Computed values

Q: What does PBE give for the (100) surface of Ni2Cu5 (C2/m) (8.2 Å film) (remark: doubtful: it includes the strain energy of another functional's geometry)?
A: The surface energy γ is 2.13 J/m^2.

Task: estimate the PBEsol result for the ordered Sn0.25Si0.25Ge0.5 (100) surface (Pmn21, no. 31) (6.2 Å slab, dangling bonds saturated with H).
Answer: surface formation energy with respect to the bulk and H2 molecules 0.298 J/m^2

Q: What does PET-OMAD-S (machine-learned potential) give for In3Al2GaP3As3 (Cm, no. 8)?
A: The minimum optical phonon frequency ω_min at the Γ point (imaginary modes negative) is 53.24 1/cm.

Task: estimate the PBEsol result for the AlBNSb (11-20) surface (R3m, no. 160) (thickness t = 6.8 Å).
Answer: avg. NN distance r_NN 1.774 Å, slab thickness between the outermost nuclei 6.218 Å and minimum nearest-neighbour distance 1.421 Å

Q: What does vdW-DF2 give for the (010) surface of TiVO4 (Cmmm) (6.6 Å film)?
A: The conduction band minimum below the vacuum level is 5.57 eV.

Q: What does LDA give for ordered Sb2Te1.25S1.75 (Pm, no. 6)?
A: The hole effective mass (harmonic mean over directions) is 0.411 m_0.

Task: estimate the SevenNet-l3i5 (machine-learned potential) result for half-Heusler TiPtGe (F-43m, no. 216).
Answer: volume 17.9 Å³/atom

Q: What does PET-OMat-S (machine-learned potential) give for LiNiCdIn (F-43m, no. 216)?
A: The G_VRH is 36.55 GPa, the Young's modulus (Voigt–Reuss–Hill average) is 93.88 GPa, the single-crystal elastic constant C11 is 97.58 GPa, the single-crystal elastic constant C12 is 60.10 GPa, the single-crystal elastic constant C44 is 57.02 GPa and the Hill-averaged Poisson ratio is 0.284.

Task: estimate the PBEsol result for Ru2Cu3Al5 (C2/m).
Answer: lattice parameter a 12.54 Å, b lattice parameter 4.202 Å, c lattice constant 5.109 Å and β angle of the conventional unit cell 104.8 degrees

Task: estimate the LDA result for a 2D sheet of niobium diselenide (P63/mmc, no. 194) (3 ML).
Answer: work function 5.85 eV
In the lab, NbSe2 (P63/mmc) shows a work function of 5.9 eV.

Q: What does PBEsol give for the Fe5Ni2 (100) surface (C2/m, no. 12) (thickness t = 12.2 Å)?
A: The avg. NN distance r_NN is 2.402 Å, the slab thickness between the outermost nuclei is 11.29 Å and the minimum nearest-neighbour distance is 2.339 Å.

Q: What does PET-MAD-S 1.6 (machine-learned potential) give for AlIn2B3N6 (P31m) (remark: doubtful: the cell and its end members may not have kept one structure)?
A: The ΔH_mix relative to AlBN2 (P3m1) and InBN2 (P3m1) is 15.31 meV per atom.